Compound & Space group & Method & V/N [A^3/atom] & experiment \\
\hline
Sc$_{2}$HfHg$_{3}$C$_{2}$ & P$\bar{3}$m1 & r²SCAN+rVV10 & 17.6 & - \\
TaCo & Pmma & GGA-PBE & 14.3 & - \\
RaAcTl$_{2}$ & P4/mmm & r²SCAN & 38.6 & - \\
Sr$_{2}$PbMoO$_{6}$ & R3 & r²SCAN & 15.3 & - \\
LiTcAl2 & Fm-3m & r²SCAN & 13.8 & - \\
ScP$_{3}$O$_{8}$F$_{2}$ & P1 & r²SCAN & 16.8 & - \\
CaAuCd$_{2}$ & Cmcm & r²SCAN & 23.2 & - \\
Be4WO7 & F-43m & r²SCAN & 9.1 & - \\
CaNbO3(OH) & Pca21 & r²SCAN & 11.3 & - \\
BaMo$_{2}$N$_{4}$ & P6$_{3}$22 & GGA-PBEsol & 17.4 & - \\
potassium metaborate & R$\bar{3}$c & r²SCAN & 14.2 & volume = 14.37 Å³/atom (diffraction) \\
Ta$_{3}$Ir$_{3}$ZnSb$_{2}$ & Imm2 & HSE06 & 19.0 & - \\
Li$_{2}$TiS$_{3}$ & C2/c & r²SCAN+rVV10 & 16.0 & - \\
NaSbSe$_{2}$ & C2/c & HSE06 & 27.6 & - \\
SmNi2Sb2 & P4/nmm & r²SCAN & 19.5 & - \\
4H-plumbous iodide & P6$_{3}$mc & optB86b-vdW & 42.3 & volume = 41.84 Å³/atom (diffraction) \\
TlBa$_{2}$I$_{5}$ & I4/mcm & r²SCAN+rVV10 & 41.5 & - \\
NaRh$_{2}$Ge & Fm$\bar{3}$m & GGA-PBEsol & 13.9 & - \\
YIrGa & Pnma & r²SCAN & 18.9 & - \\
Y4IrI5 & C2/m & r²SCAN+rVV10 & 33.9 & - \\
LaAcO$_{2}$Te & Cmcm & HSE06 & 23.4 & - \\
Os$_{2}$BeSi & P4/mmm & r²SCAN & 11.7 & - \\
TcNiH$_{2}$ & R$\bar{3}$m & r²SCAN & 7.3 & - \\
PbAl2Te3 & P-3m1 & rVV10 & 34.2 & - \\
CaPdP & P6$_{3}$/mmc & r²SCAN & 19.9 & - \\
Y$_{2}$TaN$_{3}$ & C2/m & r²SCAN & 12.8 & - \\
Cs$_{3}$MgBr$_{5}$ & I4/mcm & r²SCAN & 40.4 & - \\
kesterite CZGeS & I$\bar{4}$ & r²SCAN & 18.5 & - \\
Cs$_{3}$LuF$_{6}$ & Fm$\bar{3}$m & r²SCAN & 23.9 & - \\
fluorite-type plumbous fluoride & - & r²SCAN & 17.3 & volume = 18.02 Å³/atom (diffraction) \\
Ra$_{2}$Nb$_{2}$O$_{7}$ & Cmc2$_{1}$ & r²SCAN & 16.0 & - \\
YNi$_{2}$Zn & Fm$\bar{3}$m & r²SCAN & 15.2 & - \\